Calculated properties

formula & space group & case & experiment & functional & result \\
\hline
hexagonal Mg2Ni & - & -2% [0001] uniaxial strain & unstrained Mg2Ni (P6222): a = 5.216, c = 13.2 Å; unstrained Mg2Ni (hexagonal, P6222): density = 3.43 g/cm³ (calculated from unit cell) & DFT (LDA) & length of lattice vector a 5.101 Å; c-axis length 12.65 Å; ρ_calc 3.751 g/cm^3; mean NN distance 2.580 Å; distance from nickel to the closest atom in its first coordination shell 2.551 Å; first-shell Ni bond distance (max.) 2.628 Å \\
dibarium nitride & R-3m & under 0.5 GPa pressure & Ba2N (R-3m) at ambient pressure: a = 4.029, c = 22.425 Å (293 K) & DFT (PBE) & length of lattice vector a 3.998 Å; c-axis length 22.46 Å; ρ_calc 4.627 g/cm^3; mean NN distance 2.748 Å; distance from barium to the closest atom in its first coordination shell 2.748 Å; first-shell Ba bond distance (max.) 2.748 Å \\
Nb4CN3 & Pmm2 & - & - & DFT (PBE) & length of lattice vector a 3.014 Å; lattice parameter b 11.02 Å; c-axis length 5.213 Å; ρ_calc 8.162 g/cm^3; mean NN distance 2.202 Å; distance from carbon to the closest atom in its first coordination shell 2.189 Å \\
molybdenum tungsten silicide Mo3WSi8 & Immm & +1.5% (010) biaxial strain & - & DFT (r2SCAN) & length of lattice vector a 4.603 Å; lattice parameter b 7.778 Å; c-axis length 9.206 Å; ρ_calc 7.017 g/cm^3; mean NN distance 2.575 Å; distance from silicon to the closest atom in its first coordination shell 2.556 Å \\
CuSbF4 & Cmmm & under 4 GPa pressure & - & DFT (PBEsol) & length of lattice vector a 6.813 Å; ρ_calc 5.184 g/cm^3; mean NN distance 2.070 Å; volumetric strain -5.335 % \\
Hf2ZrCr2N5 & R3m & +1.5% biaxial strain in the (0001) plane & - & DFT (PBEsol) & length of lattice vector a 3.163 Å; c-axis length 36.31 Å; ρ_calc 9.853 g/cm^3; mean NN distance 2.165 Å; distance from zirconium to the closest atom in its first coordination shell 2.241 Å; first-shell Zr bond distance (max.) 2.284 Å \\
zirconium titanate & Cmmm & +3% [001] uniaxial strain & unstrained ZrTiO4 (orthorhombic, Pbcn): density = 5.15 g/cm³ (theoretical density from unit cell) & DFT (LDA) & length of lattice vector a 6.505 Å; lattice parameter b 6.601 Å; c-axis length 3.178 Å; ρ_calc 4.943 g/cm^3; mean NN distance 1.974 Å; distance from zirconium to the closest atom in its first coordination shell 2.074 Å \\
Cd6S3Se2Te & P4/mmm & at 2 GPa & - & DFT (PBE) & length of lattice vector a 3.995 Å; c-axis length 16.93 Å; ρ_calc 6.493 g/cm^3; mean NN distance 2.767 Å; distance from sulfur to the closest atom in its first coordination shell 2.773 Å; first-shell S bond distance (max.) 2.915 Å \\
W-Pt-Ni compound W2PtNi & Pmmm & +1.5% (001) biaxial strain & - & DFT (PBE) & length of lattice vector a 2.742 Å; lattice parameter b 4.054 Å; c-axis length 5.362 Å; ρ_calc 17.31 g/cm^3; mean NN distance 2.615 Å; distance from nickel to the closest atom in its first coordination shell 2.681 Å \\
W2MoS5Se & - & 2D sheet & - & DFT (PBE) & length of lattice vector a 3.208 Å; lattice parameter b 16.66 Å; mean NN distance 2.429 Å; separation of the outermost nuclei along the surface normal 3.318 Å \\
Ni3IrGe2Si2 & I4mm & -2% [110] uniaxial strain & - & DFT (PBE) & length of lattice vector a 4.626 Å; c-axis length 9.821 Å; ρ_calc 9.009 g/cm^3; mean NN distance 2.431 Å; distance from silicon to the closest atom in its first coordination shell 2.446 Å; first-shell Si bond distance (max.) 2.465 Å \\
rhombohedral barium titanate & - & - & a = 5.657, c = 6.957 Å (diffraction); BaTiO3 (phase II): density = 6.02 g/cm³ (calculated density, as from X-ray cell) & DFT (PBE) & length of lattice vector a 5.748 Å; c-axis length 7.097 Å; ρ_calc 5.720 g/cm^3; mean NN distance 2.058 Å; distance from barium to the closest atom in its first coordination shell 2.800 Å; first-shell Ba bond distance (max.) 2.983 Å \\
NaZnHBr2 & Pmmm & - & - & DFT (PBEsol) & length of lattice vector a 3.512 Å; lattice parameter b 3.737 Å; c-axis length 7.394 Å; ρ_calc 4.263 g/cm^3; mean NN distance 2.401 Å \\
Hf3ZrO8 & Amm2 & - & - & DFT (PBEsol) & length of lattice vector a 3.572 Å; lattice parameter b 7.142 Å; c-axis length 10.34 Å; ρ_calc 9.504 g/cm^3; mean NN distance 2.064 Å \\
SnWS3Se & P3m1 & - & - & r²SCAN+D3(BJ) & length of lattice vector a 3.403 Å; c-axis length 12.41 Å; ρ_calc 6.375 g/cm^3; mean NN distance 2.518 Å; distance from tin to the closest atom in its first coordination shell 2.544 Å; first-shell Sn bond distance (max.) 2.550 Å \\
lanthanum yttrium oxide & P3m1 & under 5 GPa pressure & - & DFT (PBEsol) & length of lattice vector a 3.753 Å; c-axis length 5.781 Å; ρ_calc 6.494 g/cm^3; mean NN distance 2.288 Å; distance from oxygen to the closest atom in its first coordination shell 2.184 Å; first-shell O bond distance (max.) 3.043 Å \\
indium gallium aluminum arsenide InGaAlAs3 & Imm2 & - & - & DFT (PBEsol) & length of lattice vector a 4.101 Å; lattice parameter b 4.108 Å; c-axis length 17.46 Å; ρ_calc 4.927 g/cm^3; mean NN distance 2.491 Å \\
Ni-Pt compound NiPt & R-3m & +2.4% [0001] uniaxial strain & - & DFT (PBEsol) & length of lattice vector a 2.664 Å; c-axis length 12.85 Å; ρ_calc 16.00 g/cm^3; mean NN distance 2.637 Å; distance from nickel to the closest atom in its first coordination shell 2.637 Å; first-shell Ni bond distance (max.) 2.664 Å \\
InB3P4 & P-43m & +2.4% [111] uniaxial strain & - & DFT (PBE) & length of lattice vector a 4.955 Å; ρ_calc 3.702 g/cm^3; mean NN distance 2.106 Å; distance from indium to the closest atom in its first coordination shell 2.371 Å; first-shell In bond distance (max.) 2.377 Å; average Poisson strain -0.453 % \\
HfZr3O8 & I-42m & -0.8% biaxial strain in the (110) plane & - & DFT (PBE) & length of lattice vector a 5.108 Å; c-axis length 10.45 Å; ρ_calc 7.067 g/cm^3; mean NN distance 2.072 Å; distance from hafnium to the closest atom in its first coordination shell 2.059 Å; first-shell Hf bond distance (max.) 2.070 Å \\
indium gallium antimonide In3Ga2Sb5 & R3m & +0.75% (0001) biaxial strain & - & DFT (PBEsol) & length of lattice vector a 4.531 Å; c-axis length 54.95 Å; ρ_calc 5.573 g/cm^3; mean NN distance 2.727 Å; distance from indium to the closest atom in its first coordination shell 2.797 Å; first-shell In bond distance (max.) 2.823 Å \\
SnSi7C8 & Pm & +0.75% (001) biaxial strain & - & DFT (PBE) & length of lattice vector a 5.512 Å; lattice parameter b 3.175 Å; c-axis length 10.34 Å; ρ_calc 3.775 g/cm^3; mean NN distance 1.909 Å; distance from tin to the closest atom in its first coordination shell 2.079 Å \\
Na2Cu2TeO6 & C2/m & +1.5% [001] uniaxial strain & Na2Cu2TeO6 (C2/m): a = 5.702, b = 8.657, c = 5.939 Å (295 K, neutron powder diffraction, on the paper's own axes) & DFT (PBEsol) & length of lattice vector a 5.809 Å; lattice parameter b 8.640 Å; c-axis length 6.075 Å; ρ_calc 4.775 g/cm^3; mean NN distance 2.011 Å; distance from copper to the closest atom in its first coordination shell 1.956 Å \\
Ge3SiC2 & P3m1 & under 2 GPa pressure & - & r²SCAN+rVV10 & length of lattice vector a 3.027 Å; c-axis length 11.27 Å; ρ_calc 5.013 g/cm^3; mean NN distance 1.968 Å; distance from germanium to the closest atom in its first coordination shell 1.966 Å; first-shell Ge bond distance (max.) 2.504 Å \\